Simulation summary

Formula; Space group; System; measured; Theory; Remark; Result
MoIrO5; Amm2; Ir-site Ta, 1 in 4; -; LDA; doubtful: it includes the strain energy of another functional's geometry; substitution energy -7.7 eV
Al4Ga3ZnBa2; C222; Ga-site Li (5-fold site), 1 in 9; -; r2SCAN; -; "lattice constant a 6.368 Å; lattice constant b 6.369 Å; lattice constant c 11.21 Å; mean distance from the doped site to its 5 nearest neighbours 2.761 Å; change in volume per atom 0.971 %"
GeSi11; C222; Ge-site Sn, 1 in 4; -; CAM-B3LYP; -; "calculated widest gap near the Fermi level 4.046 eV; calculated gap between filled and empty levels 4.046 eV"
Al3Ni2V; P4/mmm; -; -; MACE-MPA-0 (machine-learned potential); -; "shear modulus (Hill average) 61.55 GPa; Young's modulus (Hill average) 162.0 GPa; elastic constant C11 211.1 GPa; elastic constant C12 111.2 GPa; elastic constant C13 131.6 GPa; elastic constant C33 157.6 GPa"
SrCa2Pd2; P4/mbm; -; -; HSEsol; -; density of states within about 0.4 eV of the Fermi level 0.365 states/eV per atom
Al3Ga5P6As2; Cm; Al-site Pb (next to 3 As and 1 P), 1 in 6; -; r²SCAN+rVV10+SOC; doubtful: it includes the strain energy of another functional's geometry; substitution energy 2.7 eV
niobium oxide dibromide; P-1; two-dimensional structure, 1 layer; -; HSE06+D3(BJ); -; ionization potential 6.4 eV
V2TiHfO8; Pm; -; -; PET-OMat-S (machine-learned potential); -; bulk modulus 82 GPa
GaPt9Mg2; P4/mmm; neutral vacant Pt site (site 4 of 4), 24-atom cell; -; PBEsol; -; density of states within about 0.4 eV of the Fermi level 0.700 states/eV per atom
antimony trisulfide; P-1; Sb-site Si (site 3 of 4), 1 in 16; -; r²SCAN+D3(BJ); -; "net spin moment of the cell 1 μB; largest spin moment on one atom 0.252 μB"
Pb2AlNbO6; Fm-3m; Bi substituting for Pb, 1 in 8; -; r2SCAN; -; "calculated widest gap near the Fermi level 2.430 eV; calculated gap between filled and empty levels 0.166 eV"
InAu3Ag; C2/c; -; -; r2SCAN; -; volume 18 Å³/atom
FeSrCa2O6; I4/m; -; -; PBEsol; -; volume 13 Å³/atom
rhombohedral lanthanum ferrite; -; -; LaFeO3 (Pnma): formation enthalpy -1374 kJ/mol, or -2.848 eV/atom (298 K); SCAN; doubtful: it includes the strain energy of another functional's geometry; formation energy -2.8 eV/atom
In5Ag; -; (010)-cut slab, about 13 Å thick, with Pb for the outermost In; -; WC; doubtful; density of states within about 0.2 eV of the Fermi level 0.483 states/eV per atom
Sc4IrCu2In; R-3m; (11-20) surface, 11.6 Å film; -; r2SCAN; -; work function 3.7 eV
Ta5Ti5Si6; Amm2; neutral vacant Ta site (next to 5 Si, 4 Ta and 6 Ti), 32-atom cell, from the pure elements; -; PBEsol; -; formation energy 3.1 eV
ZnIr4Ca2Ge3; P-4m2; neutral vacant Ir site (site 3 of 3), 30-atom cell; -; HSE06; -; density of states within about 0.4 eV of the Fermi level 0.304 states/eV per atom
wurtzite ZnO; P63mc; Ta substituting for Zn, 1 in 18; -; vdW-DF3-opt2; -; substitution energy 0.7 eV
HfZn2O4(010); Pbam; 14.4 Å film; -; PBEsol; -; ionization potential 6.1 eV
LaYRuCu; F-43m; -; -; SevenNet-l3i5 (machine-learned potential); -; volume 22 Å³/atom
Ni2PdCo(11-20); R3m; 5.1 Å film; -; PET-OMat-S (machine-learned potential); -; surface energy 2.0 J/m2
Cu2TiSb; P4/mmm; Sb-site Ge, 1 in 8; -; PBEsol; -; density of states within about 0.4 eV of the Fermi level 0.477 states/eV per atom
Pt4Ti4GeSi3; R3m; neutral vacant Si site (site 1 of 3), 36-atom cell, from the pure elements; -; SevenNet-0+D3(BJ) (machine-learned potential); -; formation energy 2.7 eV